How well do first-principles methods describe MgLu4Ni (F-43m)?

### Lattice constant a
| source | value | notes |
|---|---|---|
| DFT-PBE | 13.32 Å | calculated |
| experiment | 13.367 Å | X-ray diffraction |